Computed values

Y2InGa3N6 (P31m)
functional: PBEsol
atomic volume: 14.2 Å3/atom

hexagonal TaP (tantalum phosphide) (P6̄m2, #187), under biaxial strain of +2.4% in the (0001) plane
functional: r²SCAN
atomic volume: 16.3 Å3/atom

Ba2SnPbO6 (P4/mmm), at 10 GPa
functional: PBEsol
atomic volume: 14.0 Å3/atom

tetragonal ZrTi₃O₈ (zirconium titanium oxide) (P4̄m2, #115), under biaxial strain of -2.4% in the (110) plane
functional: rev-vdW-DF2
atomic volume: 12.0 Å3/atom

Sr2HfSnO6 (P4/mmm)
functional: PBE
atomic volume: 14.2 Å3/atom

rhombohedral CdHgSSe (R3m, #160), uniaxially strained by -1% along [0001]
functional: r²SCAN
atomic volume: 27.4 Å3/atom

cubic intermetallic Li₂AgSn (Fm3̄m, #225)
functional: rVV10
atomic volume: 17.8 Å3/atom
expt.: volume = 17.68 Å³/atom (diffraction)

Cr2AlAs (P21), -3% biaxial strain in the (100) plane
functional: PBEsol
atomic volume: 12.5 Å3/atom

rhombohedral HfCrNO (R3m, #160)
functional: PBE
atomic volume: 10.5 Å3/atom

trigonal intermetallic Ru₇Rh₃ (P3m1, #156)
functional: PET-MAD-S 1.6 (machine-learned potential)
atomic volume: 13.6 Å3/atom

trigonal Te (P3₂21, #154)
functional: SevenNet-l3i5+D3(BJ) (machine-learned potential)
remark: doubtful: it relaxed to a cell whose proportions differ from the given one's by over 8%
atomic volume: 31.1 Å3/atom
expt.: volume = 33.94 Å³/atom (diffraction)

monoclinic TaW₃Si₈ (tantalum tungsten silicide) (C2/m, #12), uniaxially strained by +2% along [100]
functional: PET-MAD-S 1.6 (machine-learned potential)
atomic volume: 13.7 Å3/atom